crystal & symmetry & case & experiment & method & remark & result \\
\hline
InGa$_{3}$Al$_{2}$P$_{6}$ & C2 & - & - & r²SCAN & - & atomic volume 21.2 Å³/atom \\
M'-LuTaO4 & P2/c & - & volume 11.92 Å³/atom (diffraction) & MACE-MPA-0 (machine-learned potential) & - & atomic volume 12.6 Å³/atom \\
ordered Ba$_{2}$Hf$_{0.5}$Zr$_{0.5}$PbO$_{6}$ & I4/mmm & - & - & SevenNet-l3i5 (machine-learned potential) & doubtful: the cell and its end members may not have kept one structure & Ba$_{2}$ZrPbO$_{6}$–Ba$_{2}$HfPbO$_{6}$ mixing energy (P4/mmm endmembers as reference) -0.684 meV atom⁻¹ \\
PtNiGeSi & Pmc21 & (010) surface, 11.8 Å film & - & PBE & - & WF 4.48 eV \\
ordered In$_{0.5}$Al$_{0.25}$Ga$_{0.25}$S$_{0.375}$Se$_{0.625}$ & Pm & - & - & PET-OMAD-S+D3(BJ) (machine-learned potential) & - & E$_{form}$ -0.56 eV/atom \\
wurtzite BP(10$\bar{1}$0) & P6$_{3}$mc & film thickness 5.5 Å & - & WC & - & E$_{vac}$ − E$_{VBM}$ 5.29 eV \\
Zr2Rh & I4/mcm & Au substituting for Rh, 1 in 8 & - & PBEsol & - & energy of substitution 0.38 eV \\
LiBaBi(11$\bar{2}$0) & P$\bar{6}$m2 & film thickness 9.7 Å & - & PBE & doubtful: it includes the strain energy of another functional's geometry & γ$_{surf}$ 0.59 J m-2 \\
In$_{3}$Al$_{2}$GaSe$_{6}$ & - & two-dimensional crystal & - & HSE06@PBE & - & computed electronic band gap 2.39 eV \\
Mn$_{2}$NiCuSb$_{2}$ & P$\bar{4}$m2 & - & - & PBEsol & - & net magnetic moment μ 1.42 μB per atom \\
Hf$_{2}$N$_{2}$O & C2/c & - & - & r²SCAN & - & E$_{form}$ -2.52 eV/atom \\
TiNb$_{2}$MoN$_{4}$ & P2/m & neutral vacancy on the Mo sublattice (V$_\text{Mo}$), 32-atom host supercell & - & PBEsol & - & electronic density of states near the Fermi level (within about 0.4 eV) 0.380 states/eV per atom \\